Computed values

formula & symmetry & case & experimental value & functional & remark & result \\
\hline
Pd2B & C2/m, monoclinic & - & - & hybrid DFT (HSE06) & - & density of states within about 0.2 eV of the Fermi energy 0.284 states/eV per atom \\
MgTe & R3m, rhombohedral & (0001) in-plane biaxial strain of +1% & unstrained MgTe (P63mc): volume 32.42 Å³/atom (diffraction) & PBEsol+D3(BJ) & - & volume per atom 32.5 A^3/atom \\
ordered CdS0.875Se0.125 & P3m1, trigonal & - & - & HSE12+SOC & - & computed band gap Eg 1.89 eV \\
ordered Si0.5Sn0.5 & Pnnm, orthorhombic & - & - & PBEsol on HSE06 bands + SOC & - & 300 K electron mobility averaged over x, y and z 1549 cm²/Vs; hole mobility μh at 300 K (averaged over directions) 4550 cm²/Vs \\
MgYPdGa & F-43m, cubic & - & - & DFT (LDA) & - & formation energy -0.67 eV per atom \\
BAl2P3 & Immm, orthorhombic & - & - & hybrid DFT (HSE06) & - & lowest optical phonon frequency at Γ (imaginary shown as negative) -552.7 cm⁻¹ \\
ordered Cd0.25Zn0.75O & R3m, rhombohedral & (11-20) in-plane biaxial strain of -0.8% & - & Hartree-Fock & - & volume per atom 13.1 A^3/atom \\
CsNO2 & Cm, monoclinic & - & - & DFT-PBEsol & - & lowest optical phonon frequency at Γ (imaginary shown as negative) 48.14 cm⁻¹; average high-frequency dielectric constant 2.251; long-wavelength refractive index n∞ averaged over polarisation directions 1.500 \\
ordered InAs0.25P0.75 & Cm, monoclinic & - & - & DFT (r2SCAN) & - & formation energy -0.37 eV per atom \\
KAg2InCl6 & R-3 & - & - & DFT (r2SCAN) & - & formation energy -1.28 eV per atom \\
Ag4Zn2InGa & Cmmm, orthorhombic & [001] axis strained uniaxially by -0.75% & - & DFT-PBEsol & without LO-TO splitting & highest-frequency Γ mode without LO–TO splitting 178 cm⁻¹ \\
Ga2SeTe2 & Cc & -1.5% biaxial strain in the (010) plane & - & DFT (r2SCAN) & - & strain energy Es 2.645 meV/atom; mean in-plane stress (negative in compression) -0.955 GPa \\